Crystal  Symmetry  Case  Functional  Remark  Result  measured
CuAsTe$_2$  R$\bar{3}$m  -  r²SCAN  -  V/N 23.1 Å³ per atom  -
rutile HfO$_2$  -  -  GW (G0W0 from PBE)  -  computed lowest direct band-gap energy E$_{dir}$ 5.655 eV  HfO2 (monoclinic, P21/c): smallest direct gap 5.61 eV (powder, 300 K, diffuse reflectance)
BiSbSe$_2$  P3m1  -  PET-OMat-S+D3(BJ) (machine-learned potential)  without LO-TO splitting  highest Γ-point phonon frequency 186 cm^-1  -
SnTe  Fm-3m  on the lattice of GeTe  GGA-PBEsol  doubtful  near-Fermi-level density of states (DOS, window half-width ≈ 0.2 eV) 0.099 states/eV per atom  -